AgSn (P63/mmc) was studied in WC, where its calculated energy band gap equals 0.00 eV. Within PW91, Cu3Au-type Cu3Pt is found to have a bulk modulus B0 of 161 GPa. Within GGA-PBEsol, CaO9Sr2Ti3 (P4/mmm) (under 3 GPa) is found to have a mean atomic volume of 11.5 Å^3/atom. Within r²SCAN, GeSiTi (C2/c) is found to have a DOS within ~0.2 eV of EF of 0.341 states/eV per atom. Within GGA-PBE, Mn2ZrTiO6 (R3) (remark: not the ground state) is found to have an electron effective mass m* of 2.14 m_0. Within GGA-PBE, Cd6SeSTe4 (P3) (+2.4% uniaxial strain along [1-100], other dimensions held) is found to have an orientationally averaged effective hole mass (harmonic average) of 0.154 m_0. NbO4W (Cmmm) was studied in LAK (remark: doubtful: it includes the strain energy of another functional's geometry), where its E_f equals -2.33 eV atom⁻¹. Within PET-OMat-S (machine-learned potential), Cu2IrNi2 (I4/mmm) is found to have an elastic stiffness constant C44 of 103.8 GPa, a ν (Hill average) of 0.338, an isotropic aggregate VP of 4.881 km/s, a transverse sound velocity vt of the polycrystalline aggregate of 2.412 km/s and a Debye temperature derived from elastic moduli of 351.3 K. Cr2Hf3Sn6 (Pmmn) was studied in GGA-PBE, where its net magnetization equals 0.46 μ_B/atom. WHfO4 (Cmmm) (-1.2% biaxial strain in the (001) plane) was studied in GGA-PBE, where its DOS within ~0.2 eV of EF equals 0.774 states/eV per atom, its E_strain equals 3.612 meV per atom and its direction-averaged in-plane stress σip (positive for tension) equals -3.483 GPa. Within GGA-PBE, AgB4C4Tl (P2/m) is found to have a calculated energy band gap of 0.00 eV. beta-MnNi (shear strain of +1.5% between the [001] and [110] directions) was studied in WC, where its DOS within ~0.2 eV of EF equals 0.751 states/eV per atom, its degree of spin polarisation around EF equals -64.97 %, its largest atomic spin magnetic moment equals 3.431 μ_B, its E_strain equals 1.008 meV per atom and its shear component of the stress tensor equals 1.749 GPa. Within GGA-PBE, ZrO2 (zirconia) (P3121) is found to have an E_f of -3.19 eV atom⁻¹. Measurements on ZrO2 (baddeleyite, P21/c) find a formation enthalpy of -1100.6 kJ/mol (298 K). Within MACE-MPA-0 (machine-learned potential), O4RuTi (P-421m) ((100) in-plane biaxial strain of -1%) is found to have a mean atomic volume of 10.8 Å^3/atom. Within r²SCAN, a nanosheet of S2Se2SnTi is found to have an electronic density of states at the Fermi level N(EF) of 0.175 states/eV per atom. Within vdW-DF-cx, a nanosheet of CdSe2Sn is found to have an electron effective mass m* of 0.33 m_0. Within PET-OMat-S (machine-learned potential), AgAl4Ni3 (P4/mmm) is found to have a bulk modulus B0 of 136 GPa. willemite-II silicon nitride was studied in GLLB-SC, where its calculated energy band gap equals 6.93 eV. Measurements on Si3N4 (amorphous) find a band gap of 5.0 eV (stoichiometric). Mg5S4Se (R3m) was studied in GGA-PBEsol, where its mean atomic volume equals 23.2 Å^3/atom. Zr2Si3O10 (C2) was studied in r²SCAN (remark: doubtful), where its orientationally averaged effective hole mass (harmonic average) equals 2.873 m_0. HfO6Sr2Zr (Pmm2) was studied in GGA-PBEsol, where its electron effective mass m* equals 0.57 m_0. Within GGA-PBEsol, perovskite FeO3Ti (Pnma) (+2% biaxial strain in (100), no Poisson relaxation) (remark: not the ground state) is found to have a calculated energy band gap of 0.00 eV. Cs2BaSnI6 (P4/m) (-1% biaxial strain in the (001) plane) was studied in PET-MAD-S 1.6 (machine-learned potential), where its E_strain equals 0.961 meV per atom and its direction-averaged in-plane stress σip (positive for tension) equals -0.306 GPa. SnGe7 (Pmm2) was studied in r²SCAN, where its minimum optical phonon frequency ω_min at the Γ point (imaginary modes negative) equals 61.82 cm⁻¹. Within GGA-PBEsol, CoTe (P63/mmc) (at 1 GPa) is found to have a unit-cell edge length a of 3.843 angstrom, a cell parameter along the c axis of 5.188 angstrom, a ρ of 9.336 g/cm^3, an average nearest-neighbor distance ⟨dNN⟩ of 2.570 angstrom and a mean distance between the cobalt site and the 8 closest atoms of 2.576 angstrom. When CoTe (B8, P63/mmc) at ambient pressure is measured, the density is 8.77 g/cm³. When CoTe (NiAs type, P63/mmc) at ambient pressure is measured, a = 3.886, c = 5.36 Å. Al2PSb (P3m1) (-1% uniaxial strain along [11-20]) was studied in CHGNet 0.3.0 (machine-learned potential), where its minimum optical phonon frequency ω_min at the Γ point (imaginary modes negative) equals 52.87 cm⁻¹. AsGaPSb (P3m1) was studied in GGA-PBEsol, where its minimum optical phonon frequency ω_min at the Γ point (imaginary modes negative) equals 29.45 cm⁻¹. Within DFT-LDA, CdTe4Zn3 (P-43m) is found to have a bulk modulus B0 of 57 GPa. O8Si3Sn (C2) was studied in PBE0, where its calculated energy band gap equals 6.05 eV. Within PBEsol+D3, Na3As-type rubidium arsenide ((0001) in-plane biaxial strain of +2%) (remark: doubtful) is found to have a DOS within ~0.2 eV of EF of 0.079 states/eV per atom. NiPdPt2 (Pmmm) (ε_[010] = -3.6%, uniaxial) was studied in DFT-LDA (remark: doubtful), where its mean atomic volume equals 13.5 Å^3/atom. Within GGA-PBEsol, cubic rhenium trioxide (ε_[001] = +2%, uniaxial) is found to have a mean atomic volume of 13.6 Å^3/atom. When unstrained ReO3 (Pm-3m) is measured, the volume is 13.02 Å³/atom (diffraction).